Crystal & Space group & Case & Method & Remark & Result & experimental value \\
\hline
CuGaAsCl & R3m & - & PBE+D3(BJ) & - & V/N 17.8 A^3/atom & - \\
lithium scandium bismuth oxide (LiScBi$_2$O$_7$) & C2 & - & DFT (PBE) & - & bulk modulus B$_0$ 79 GPa & - \\
intermetallic WCo$_2$ & I4/mmm & - & PET-OMat-S (machine-learned potential) & - & V/N 12.5 A^3/atom & - \\
hafnium ruthenium titanium oxide (HfRuTi$_2$O$_8$) & P2 & - & DFT (PBE) & - & mass per unit volume 5.598 g/cm3; mean distance to the closest neighbouring atom 1.964 angstrom; lattice parameter a 5.504 angstrom; unit cell dimension b 5.516 angstrom; lattice constant c 5.617 angstrom; conventional unit cell angle β 118.9 deg & - \\
magnesium cadmium sulfide (MgCdS$_2$) & P3m1 & under uniaxial strain of +1% in the [1$\bar{1}$00] direction, other dimensions fixed & PBE+D2 & - & calculated energy gap 1.87 eV & - \\
MgCd$_3$S$_2$Se$_2$ & Cm & -1% (001) biaxial strain & SevenNet-l3i5+D3(BJ) (machine-learned potential) & - & V/N 26.0 A^3/atom & - \\
barium zirconium ruthenium oxide (Ba$_3$ZrRu$_2$O$_9$) & P6$_3$/mmc & -3.6% (0001) biaxial strain & DFT (PBEsol) & - & near-Fermi-level density of states (DOS, window half-width ≈ 0.4 eV) 0.421 states/eV per atom; direction-averaged in-plane stress σ$_{ip}$ (positive for tension) -10.78 GPa & - \\
β-brass (CuZn) & Pm-3m & -3.6% biaxial strain in the (110) plane & vdW-DF-cx & - & near-Fermi-level density of states (DOS, window half-width ≈ 0.2 eV) 0.232 states/eV per atom; mean Fermi speed 13.38 10⁵ m/s; energy relative to the unstrained structure 34.37 meV atom⁻¹; direction-averaged in-plane stress σ$_{ip}$ (positive for tension) -13.73 GPa & - \\
hafnium zirconium sulfide (HfZrS$_4$) & Pc & - & PBE0@PBE & - & calculated smallest direct gap 2.691 eV & - \\
Sr2TiRuO6 & I4/m & +1% biaxial strain in the (100) plane & PBE+U & - & near-Fermi-level density of states (DOS, window half-width ≈ 0.2 eV) 0.598 states/eV per atom & - \\
intermetallic Ru$_2$FeSn & Fm$\bar{3}$m & - & DFT (PBEsol) & - & lattice parameter a 6.148 angstrom; mass per unit volume 10.77 g/cm3; mean distance to the closest neighbouring atom 2.662 angstrom & a = 6.186 Å (15 K, neutron powder diffraction) \\
Ca2CuFeO4 & P4/mmm & +2.4% biaxial strain in the (001) plane & rigid-ion Morse (force field) & doubtful: it relaxed to a cell whose proportions differ from the given one's by over 8% & V/N 11.7 A^3/atom & - \\
niobium phosphide (NbP) & I4$_1$md & -1% (001) biaxial strain & hybrid DFT (HSE06) & doubtful: the step to a band edge, which was taken from another method's bands, may not hold here & calculated energy gap 0.00 eV & unstrained NbP (I41md): band gap = 0 eV (a metal, no gap) \\
BaCaTiSnO$_6$ & I$\bar{4}$ & - & MACE-MPA-0+D3(BJ) (machine-learned potential) & without LO-TO splitting & highest optical phonon frequency at Γ 752 cm⁻¹ & - \\
α-Ge$_3$N$_4$ & - & ε$_{biax}$ = +4.5% in the (0001) plane, all other strains zero & PET-MAD-S 1.6 (machine-learned potential) & - & energy relative to the unstrained structure 60.95 meV atom⁻¹; direction-averaged in-plane stress σ$_{ip}$ (positive for tension) 15.98 GPa & - \\
intermetallic Ni$_3$Pd & Pmmn & nonmagnetic calculation & DFT (PBE) & - & V/N 12.1 A^3/atom & - \\
Li8VO6 & R-3 & - & DFT-LDA & - & maximum spin magnetic moment on a single atom 0.854 μ_B & - \\
NaH2AlCO5 & Imma & - & DFT (PBEsol) & - & first-shell Na bond distance (max.) 2.452 angstrom & - \\
Sn$_4$SSe$_2$Te & C2/m & in the Pb$_4$SSe$_2$Te lattice & DFT (PBEsol) & - & mean distance to the closest neighbouring atom 3.016 angstrom; average Sn-site bond length (6 nearest neighbors) 3.066 angstrom & - \\
L12 TiPd$_3$ & Pm$\bar{3}$m & - & SevenNet-l3i5 (machine-learned potential) & - & shear modulus (VRH average) 58.69 GPa; Young's modulus (Voigt–Reuss–Hill average) 158.0 GPa; elastic constant C$_{11}$ 231.7 GPa; elastic constant C$_{12}$ 140.1 GPa; elastic constant C$_{44}$ 69.24 GPa; Poisson's ratio from the Hill-averaged bulk and shear moduli 0.346 & - \\
Bi$_3$SbTe$_6$ & Pm & -2.4% [100] uniaxial strain & hybrid DFT (HSE06) & - & calculated smallest direct gap 0.720 eV & - \\
rubidium lithium tantalum oxide (RbLiTa$_2$O$_6$) & R32 & - & SevenNet-l3i5 (machine-learned potential) & without LO-TO splitting & highest optical phonon frequency at Γ 884 cm⁻¹ & - \\
intermetallic W$_3$Mo$_3$PtAg & Pmmm & - & LDA (VWN) & - & near-Fermi-level density of states (DOS, window half-width ≈ 0.2 eV) 0.687 states/eV per atom & - \\
magnesium cadmium zinc sulfide (MgCd$_3$Zn$_2$S$_6$) & P3m1 & +0.75% [1$\bar{1}$00] uniaxial strain & PBE+D3(BJ) & - & calculated energy gap 1.51 eV & - \\